DFT results

BaRhSbF (P4/nmm) by PET-MAD-S 1.6 (machine-learned potential) => V/N 22.9 Å3/atom
CdSnCl6 (R-3) by HSE06 => V/N 25.5 Å3/atom
Y6Co3PdAu2C3 (C2/m) by PET-OMat-S (machine-learned potential) => V/N 18.1 Å3/atom
Mg4Hf4CuAg3Zn4 (P-43m) by PET-OMat-S (machine-learned potential) => V/N 17.9 Å3/atom
K2CuNbSe4 (Fddd) by PBEsol => V/N 28.1 Å3/atom
La2O3 (R-3c) by MACE-MPA-0 (machine-learned potential) => V/N 17.8 Å3/atom [expt.: La2O3 (Ia-3): volume 18.62 Å³/atom (diffraction)]
TiRuPtSn (Imm2) by HSE06 => V/N 15.7 Å3/atom
NaNbO3 (R3c) by r²SCAN => V/N 12.0 Å3/atom [expt.: volume 11.93 Å³/atom (84 K, diffraction)]